Simulation summary

crystal; space group; system; theory; remark; result; experimental value
tetragonal TbTiSi (100) surface; #129; 4.0 Å film; PBEsol+DMFT; -; "largest lasting moment of a d shell in the paramagnet 0.593 μB; largest instantaneous moment of a d shell 1.730 μB; mass enhancement of the quasiparticles 1.347"; -
tetragonal La5Ga2Sn; #140; neutral Ga on the La site (Ga_La) (6-fold site), 32-atom cell, from the pure elements; DFT-LDA; doubtful: it includes the strain energy of another functional's geometry; formation energy 0.22 eV; -
niobium disulfide; -; Bi-on-Nb substitution (Bi_Nb) in a sheet, 1 in 12; DFT (r2SCAN); doubtful: it includes the strain energy of another functional's geometry; substitution energy 3.42 eV; -
hexagonal Ga3AlSe4; #186; -; B1WC; -; "computed widest gap near the Fermi level 1.885 eV; computed gap between filled and empty levels 1.885 eV"; -
NaAlP2S6; Fdd2; -; DFT (r2SCAN); -; "lattice constant a 8.200 Å; lattice constant b 11.03 Å; lattice constant c 20.86 Å"; a = 8.04, b = 10.945, c = 20.88 Å (on the paper's own axes)
Co2Ni2GeSi3; Fmm2; (110) surface, 11.0 Å film; DFT (PBEsol); doubtful; spin polarisation near the Fermi level -7.90 %; -
Fe5Al8; I-43m; -; DFT (PBEsol); -; "density of states within about 0.4 eV of the Fermi level 0.542 states/eV per atom; spin polarisation near the Fermi level -49.40 %; largest spin moment on one atom 1.794 μB"; -
A15 trivanadium silicide; -; -; PET-OMat-S (machine-learned potential); doubtful: the cell is unstable against strain in DFT; bulk modulus 173 GPa; bulk modulus = 177 GPa
tetragonal TiRh3In2; #123; Nb-on-Ti substitution (Nb_Ti), 1 in 4; SCAN+rVV10; doubtful: it includes the strain energy of another functional's geometry; substitution energy 1.32 eV; -
rhombohedral YInSe3 (11-20) surface; #161; 14.1 Å film; vdW-DF-C09; -; computed band gap 0.91 eV; -
tetragonal digallium pentatelluride; #87; -; DFT (r2SCAN); -; "shear modulus (Hill average) 17.89 GPa; Young's modulus (Hill average) 40.75 GPa; elastic constant C11 41.59 GPa; elastic constant C12 -3.33 GPa; elastic constant C13 9.44 GPa; elastic constant C33 65.17 GPa"; -
NaAsS2; C2/c; (001) surface, 5.5 Å film; hybrid DFT (HSE06); -; computed band gap 2.05 eV; bulk NaAsS2 (P21/c): band gap = 2.23 eV
Ni3Ge; P63/mmc; neutral Ni vacancy, 24-atom cell; DFT (r2SCAN); -; density of states within about 0.4 eV of the Fermi level 0.813 states/eV per atom; -
monoclinic LuBiO4 (001) surface; #13; 10.8 Å film; hybrid DFT (HSE06); -; ionization energy 8.46 eV; -
monoclinic Ni3Ge4; #12; -; hybrid DFT (HSE06); -; computed band gap 0.00 eV; -
cubic Ca6PtO8; #225; -; MS0; -; "onset of strong absorption (10 per μm) 4.185 eV; reflectance at 589 nm 12.12 %; refractive index at 589 nm 2.068; extinction coefficient at 589 nm 0.000; refractive index at 193 nm 1.850; extinction coefficient at 193 nm 1.321"; -
tetragonal Zr4NbZn5 (110) surface; #123; 7.1 Å film; hybrid DFT (HSE06); doubtful: it includes the strain energy of another functional's geometry; surface energy 1.83 J/m²; -
orthorhombic Bi2OS2; #36; neutral S-site vacancy (V_S) (9-fold site), 30-atom cell, from the pure elements; DFT (r2SCAN); -; formation energy 2.30 eV; -
AgAl2Te4; P-42m; -; DFT (r2SCAN); -; density of states within about 0.4 eV of the Fermi level 0.409 states/eV per atom; -
monoclinic Pt8ZrSn7; #12; close pair; DFT (r2SCAN); doubtful; interaction energy of the pair (negative for attraction) 0.003 eV; -
Co5Ni6Cu; Cmmm; Fe substituting for Co (site 2 of 3), 1 in 15; HSEsol; doubtful: the run may have ended in a false, metastable or unconverged electronic or spin state; "density of states within about 0.4 eV of the Fermi level 0.286 states/eV per atom; spin polarisation near the Fermi level -26.20 %; net spin moment of the cell 42.7 μB"; -
trigonal Hf2SnS6; #162; two-dimensional crystal, 2 layers; PET-OMat-S+D3(BJ) (machine-learned potential); -; cleavage energy 0.38 J/m²; -
cubic VPd3; #221; -; DFT (r2SCAN); doubtful; density of states within about 0.4 eV of the Fermi level 0.967 states/eV per atom; -
MnFe3PtNi3; P4mm; (110) surface, 3.7 Å film; DFT (r2SCAN); -; magnetic moment 2.06 μB per atom; -
orthorhombic Au2GaSn2 (010) surface; #36; 13.0 Å film; DFT (r2SCAN); -; density of states within about 0.2 eV of the Fermi level 0.302 states/eV per atom; -
tetragonal Ca2Pd4Ge3Si; #115; neutral interstitial Si (Si_i), 30-atom cell; DFT (r2SCAN); -; largest shift of a host atom 2.211 Å; -
orthorhombic SnSi7Ge8; #25; neutral Si-site vacancy (V_Si) (site 3 of 5), 32-atom cell, from the pure elements; DFT (r2SCAN); -; formation energy 2.69 eV; -
tetragonal Zr2VAuN; #123; -; hybrid DFT (HSE06); -; formation energy -0.98 eV per atom; -
trigonal CoNi2; #164; -; PBEsol+SOC; -; magnetic moment 0.99 μB per atom; -
monoclinic SrYF5; #15; -; hybrid DFT (HSE06); -; "computed widest gap near the Fermi level 9.461 eV; computed gap between filled and empty levels 9.461 eV"; -
Heusler TaCo2Ga (110) surface; -; 6.2 Å film; WC; doubtful; largest spin moment on one atom 0.004 μB; -
orthorhombic MoCu3RuNi3; #25; -; PET-OMat-S (machine-learned potential); -; "transverse speed of sound in a polycrystal 2.527 km/s; elastic Debye temperature 366.8 K"; -